L21 ScCu2Al, at the lattice parameters of ScCu2Ga | LDA | elastic constant C44 83.39 GPa | Poisson's ratio (Hill average) 0.307 | longitudinal speed of sound in a polycrystal 6.021 km/s | transverse speed of sound in a polycrystal 3.175 km/s | elastic Debye temperature 441.5 K
GaAlSb2 (space group P-4m2) | PET-OMAD-S (machine-learned potential) | elastic constant C44 36.13 GPa | Poisson's ratio (Hill average) 0.258 | Vickers hardness (empirical estimate) 4.161 GPa | longitudinal speed of sound in a polycrystal 4.152 km/s | transverse speed of sound in a polycrystal 2.371 km/s | elastic Debye temperature 255.9 K [lab value: Al0.5Ga0.5Sb (alloy, F-43m): Knoop hardness 335 kgf/mm² (polycrystal)]
PtAgCu2 (space group I-4m2) | EAM (force field) | elastic constant C44 70.24 GPa | Poisson's ratio (Hill average) 0.362
HfZrTi2N4 (space group P4/mmm) | MACE-MPA-0 (machine-learned potential) | elastic constant C44 104.0 GPa | Poisson's ratio (Hill average) 0.285 | longitudinal speed of sound in a polycrystal 7.361 km/s | transverse speed of sound in a polycrystal 4.037 km/s | elastic Debye temperature 603.5 K
elemental rhodium (Rh) (space group Fm-3m) | PBEsol | elastic constant C44 212.9 GPa | Poisson's ratio (Hill average) 0.254 | longitudinal speed of sound in a polycrystal 6.482 km/s | transverse speed of sound in a polycrystal 3.724 km/s | elastic Debye temperature 516.7 K [lab value: C44 184 GPa (single crystal), Poisson's ratio 0.26 (polycrystal, 295 K), longitudinal speed of sound 6.194 km/s (298 K), transverse speed of sound 3.47 km/s, Debye temperature 480 K (fcc)]
half-Heusler TiPdGe | PBEsol | elastic constant C44 76.91 GPa | Poisson's ratio (Hill average) 0.337 | longitudinal speed of sound in a polycrystal 5.484 km/s | transverse speed of sound in a polycrystal 2.719 km/s | elastic Debye temperature 353.5 K
low cristobalite (silicon(IV) oxide), at 3 GPa | PET-OMAD-S (machine-learned potential) | elastic constant C44 67.92 GPa | Poisson's ratio (Hill average) 0.029 | longitudinal speed of sound in a polycrystal 5.420 km/s | transverse speed of sound in a polycrystal 3.774 km/s | elastic Debye temperature 526.7 K [lab value: SiO2 (P41212) at ambient pressure: C44 67.2 GPa (single crystal, Brillouin scattering); SiO2 (amorphous) at ambient pressure: transverse speed of sound 3.76 km/s; SiO2 (amorphous, fused quartz) at ambient pressure: longitudinal speed of sound 5.96 km/s (isotropic glass); SiO2 (cristobalite, P41212) at ambient pressure: Debye temperature 475 K (low-temperature limit); SiO2 (α-cristobalite, P41212): Poisson's ratio -0.166 (298 K, isotropic aggregate average from single-crystal elastic constants)]
Zn2STe (space group P3m1), -2% biaxial strain in the (0001) plane | PBEsol | elastic constant C44 20.58 GPa | energy relative to the unstrained cell 8.372 meV/atom | mean in-plane stress, positive in tension -2.559 GPa | Poisson's ratio (Hill average) 0.324 | longitudinal speed of sound in a polycrystal 4.444 km/s | transverse speed of sound in a polycrystal 2.268 km/s